According to r²SCAN, RuSi2 (Fm-3m) has a volume per atom of 15.0 Å3/atom.
At the r²SCAN level, Al1 In1 O2 (#166) shows a N(E) within ~0.2 eV of E_F of 0.097 states/eV per atom.
At the MACE-MPA-0 (machine-learned potential) level, Hf1 O4 Ti1 (#11) shows a volume per atom of 11.1 Å3/atom.
According to PET-OMat-S (machine-learned potential), Li2 O1 (#224) (remark: without LO-TO splitting) has a highest-frequency Γ mode without LO–TO splitting of 722 1/cm. Experimentally, Li2 O1 (antifluorite, Fm-3m) has a highest zone-centre phonon of 520 cm⁻¹ (powder, Raman spectroscopy).
At the r²SCAN level, As1 P1 Re1 V1 (#156) (at 1.5 GPa) shows a N(E) within ~0.2 eV of E_F of 0.593 states/eV per atom and an average Fermi velocity of 3.849 10⁵ m/s.
At the LDA level, TiCoSi (Pnma) shows a N(E) within ~0.4 eV of E_F of 0.753 states/eV per atom.
At the r²SCAN level, O8 Si1 Sn3 (#12) (+1% (001) biaxial strain, out-of-plane dimension fixed) shows a m_e* of 0.24 m0.
At the LDA level, a two-dimensional (2D) nanosheet of Nb1 Se2 Te2 Zr1 shows a formation energy from the elements of -0.79 eV/atom.
At the PET-MAD-S 1.6 (machine-learned potential) level, a two-dimensional (2D) nanosheet of Cl2 Zn1 shows an average in-plane Young's modulus Y_2D of 37.22 N/m.
According to GFN1-xTB (tight binding), As1 Ga1 (#194) has a volume per atom of 19.8 Å3/atom. Experimentally, As1 Ga1 (F-43m) has a volume of 22.59 Å³/atom (diffraction).
At the LDA level, Pb3HfNb2O9 (Cmmm) shows a volume per atom of 13.1 Å3/atom.
According to PBE, Ge2 S5 Sc2 (#164) (remark: doubtful: it includes the strain energy of another functional's geometry) has a formation energy from the elements of -1.12 eV/atom.
According to PBEsol+U, Bi2 Hf1 Ni1 O6 (#146) has a m_e* of 0.64 m0.
According to PBEsol, Mg2AsI (P3m1) has a volume per atom of 26.4 Å3/atom.
At the PET-OMAD-S (machine-learned potential) level, Hf1 Si8 Zr3 (#38) shows a G_Hill of 93.25 GPa, an aggregate Young's modulus Y (VRH) of 224.9 GPa, a VRH Poisson's ratio of 0.206, a v_L (polycrystal) of 6.601 km/s, a transverse elastic wave velocity in the polycrystal of 4.016 km/s and a Debye temperature (elastic) of 522.0 K.
According to PBE+SOC, Al2 Cu5 Rh1 (#166) has a N(E) within ~0.2 eV of E_F of 0.313 states/eV per atom.
According to PBEsol, strontiofluorite (SrF2) has a lowest optical-branch frequency at the BZ center (negative for an imaginary mode) of 212.6 1/cm and an average electronic part of the relative permittivity of 2.287. In experiments on it, the electronic permittivity is 2.07 (fluorite, 80 K).
At the PBEsol level, Bi1 Sb1 Se3 (#160) shows a volume per atom of 25.6 Å3/atom.
At the PET-MAD-S 1.6 (machine-learned potential) level, Si2 Ti1 W1 (#25) (+1% isotropic strain within the (001) plane) shows a volume per atom of 14.6 Å3/atom.
At the PET-MAD-S 1.6 (machine-learned potential) level, Ge1 Ni2 (#194) (-1% isotropic strain within the (0001) plane) shows a total energy per atom referenced to zero strain of 3.168 meV/atom and an average in-plane normal stress (+ tensile, − compressive) of -4.452 GPa.
At the LDA+U level, O6 Pb2 Sn1 Ti1 (#87) (remark: doubtful) shows a directionally averaged hole effective mass (harmonic mean) of 0.619 m0.
At the PBEsol level, Sc4InBP6 (P3m1) shows a directionally averaged hole effective mass (harmonic mean) of 0.468 m0.
At the PBEsol level, C1 N2 Nb1 Ti2 (#71) shows a length of lattice vector a of 3.029 Å, a b-axis lattice constant of 4.295 Å, a cell length c of 9.138 Å, a crystallographic density D_x of 6.388 g/cc and an average nearest-neighbor distance of 2.131 Å.
At the LDA level, S1 Se1 V1 (#187) (at the lattice parameters of WSeS) shows a magnetic moment per atom of 0.19 Bohr magnetons per atom.
According to PET-OMAD-S (machine-learned potential), cubic Ba2BiTaO6 (Fm-3m) (+0.8% biaxial strain in the (001) plane) has a total energy per atom referenced to zero strain of 1.827 meV/atom and an average in-plane normal stress (+ tensile, − compressive) of 2.280 GPa.
According to rev-vdW-DF2, Sn2Ge2SSe3 (Pm) (at 4 GPa) has a volume per atom of 22.6 Å3/atom.
According to LDA, Ce3 Hf1 O8 (#12) (remark: doubtful: it includes the strain energy of another functional's geometry) has a formation energy from the elements of -3.83 eV/atom.
At the vdW-DF-cx level, Ge3 Ru4 Sn1 (#146) (+2.4% isotropic strain within the (0001) plane) shows a total energy per atom referenced to zero strain of 16.80 meV/atom and an average in-plane normal stress (+ tensile, − compressive) of 7.089 GPa.
At the PET-OMat-S (machine-learned potential) level, Mo1 O6 Se1 (#123) (at 7.5 GPa) shows a volume per atom of 12.6 Å3/atom.
At the PBEsol level, Mg1 O6 Si2 Zn1 (#146) shows a computed E_g (direct) of 4.727 eV.
At the PBE+D3 level, monoclinic InSe (+0.75% isotropic strain within the (010) plane) (remark: doubtful: it relaxed to a cell whose proportions differ from the given one's by over 8%) shows a volume per atom of 28.3 Å3/atom.
According to PBEsol, Co1 Fe6 Mn1 (#123) (P4/mmm ordering, 100% unlike pairs) (remark: doubtful: it includes the strain energy of another functional's geometry) has an energy difference ΔE with respect to the P4/mmm arrangement having 0% dissimilar-atom pairs of 6.445 meV/atom.